Simulation summary

crystal, symmetry, case, observed, method, remark, result
ZnV2O6, Pbcn, "Cl on O's site, site 8d at 0.08 0.12 0.6", -, r2SCAN with HSE06 band edges, -, unpaired electron count at charge +1 0.00; unpaired electron count at charge 0 1
Sn0.25Ir0.75O2, P4_2/mnm, configurationally random alloy, -, DFT (r2SCAN), "Its Ir was calculated without spin, though such an ion may have a moment. In our three tests the state with spin was the lower, so these values may be a wrong state's", ⟨d_NN(Sn–O)⟩ 2.05 Å; ⟨d_NN(Ir–O)⟩ 1.99 Å
orthorhombic CsPbBr3 (001) surface, Pnma, "Br termination above Cs, from the bulk band edges", "CsPbBr3 (orthorhombic perovskite, Pnma): ionisation energy = 6.53 eV (film, UPS with fitted band onset)", r2SCAN+rVV10, -, E_vac − E_VBM 6.10 eV
sinnerite (Cu6As4S9), -, "copper self-interstitial, in the growth that favours it most", -, r2SCAN with HSE06 band edges, -, midgap formation energy 1.51 eV
ordered Cd0.25Zn0.75Se (210) surface, P-43m, "Cd (out of CdZn) termination above Se, a half layer of Zn and Se, from the bulk band edges", -, hybrid DFT (HSE06), -, electron affinity 3.64 eV
SrHfO3, Pnma, "N on O's site, site 8d at 0.22 0.54 0.72", -, r2SCAN with HSE06 band edges, further charges may be stable, full width at half maximum of the emission band at 300 K for electron capture at charge 0 0.68 eV
GdTaO4 (11-1) surface, P2/c, "O termination above 2 O, from the bulk band edges", -, hybrid DFT (HSE06), -, E_vac − E_VBM 8.16 eV
ordered Mg0.125Cd0.875Te, F-43m, "tellurium vacancy defect, site 16e at 0.62 0.62 0.62", -, DD-RSH-CAM, further charges may be stable, E(+2/0) - E_VBM 1.20 eV; E_CBM - E(+2/0) 0.99 eV
Ho2Si4CN6, P21/c, "N vacancy, site 4e at 0.26 0.53 0.78", -, r2SCAN with HSE06 band edges, further charges may be stable; 4f levels left out, E(+3/+1) - E_VBM 1.07 eV; E_CBM - E(+3/+1) 3.35 eV; E(+1/0) - E_VBM 3.52 eV; E_CBM - E(+1/0) 0.90 eV; E(0/-1) - E_VBM 3.54 eV; E_CBM - E(0/-1) 0.88 eV
SiO2, C2221, "interstitial Cu, in the growth that favours it most", -, r2SCAN with HSE06 band edges, -, charge-state +2 formation energy (E_F at the VB maximum) -2.65 eV; charge-state +1 formation energy (E_F at the VB maximum) -1.58 eV; charge-state 0 formation energy (E_F at the VB maximum) 3.80 eV; charge-state -1 formation energy (E_F at the VB maximum) 9.83 eV
LiCl·H2O, Cmcm, "chlorine self-interstitial, in the growth that favours it most", -, r2SCAN with HSE06 band edges, -, midgap formation energy 2.47 eV
stibioclaudetite (SbAsO3), P21/c, Ge on As's site, -, r2SCAN+rVV10 with HSE06 band edges, further charges may be stable, E(+1/-1) - E_VBM 1.80 eV; E_CBM - E(+1/-1) 2.69 eV
Y0.625Gd0.375TiO3, Pnma, configurationally random alloy, -, r2SCAN+U, -, average magnitude of the local Gd spin moment (atomic spheres) 6.82 μB; average magnitude of the local Ti spin moment (atomic spheres) 0.68 μB
sulvanite-type Cu3VTe4, P-43m, I on Te's site, -, r2SCAN+rVV10 with HSE06 band edges, further charges may be stable, E(+1/0) - E_VBM 0.40 eV; E_CBM - E(+1/0) 0.69 eV
Rb2AgNbS4, Fddd, barium on the rubidium site, -, r2SCAN+rVV10 with HSE06 band edges, further charges may be stable, unpaired electron count at charge +1 0.00; unpaired electron count at charge 0 1
InGeSe, R-3m, "(0001) surface, ending in Se over In", -, r2SCAN+rVV10, -, calculated energy gap at the surface 0.40 eV
cristobalite-type GeO2 (101) surface, P4_12_12, "O termination above O and Ge, from the bulk band edges", -, DFT (r2SCAN), -, electron affinity 4.54 eV
SrGd0.75Y1.25O4, Pnma, configurationally random alloy, -, DFT (r2SCAN), -, volume per atom 14.8 Å³ per atom
wurtzite-stannite Cu2HgGeS4 (120) surface, -, "Ge termination above CuS, from the bulk band edges", -, DFT (r2SCAN), -, electron affinity 4.88 eV
ordered In0.125Al0.875N, Cm, magnesium on the indium site, -, hybrid DFT (HSE06), further charges may be stable, full width at half maximum of the emission band at 300 K for electron capture at charge 0 0.54 eV
β-CuSCN, P6_3mc, fluorine on the sulfur site, -, DD-RSH-CAM, further charges may be stable, E(0/-1) - E_VBM 2.89 eV; E_CBM - E(0/-1) 1.61 eV
Co(VO)2(PO4)2 (10-1) surface, P2_1/c, V termination above 2 O, -, r2SCAN+U, -, calculated energy gap at the surface 1.38 eV
ScPd2Sn2 (001) surface, Pmmn, "a half layer of Pd termination above ScSn, Pd and Pd and, on the other side, a half layer of Pd termination above 2 Sn", -, DFT (r2SCAN), -, γ_avg 1.07 J/m²; tensile surface stress averaged over both faces and all in-plane directions 2.0 N/m
Cs3AlGe2O7 (110) surface, C2/c, a half layer of Cs4O2 termination above Ge, -, DFT (r2SCAN), -, outward displacement of the outermost O atoms relative to the slab centre -0.05 Å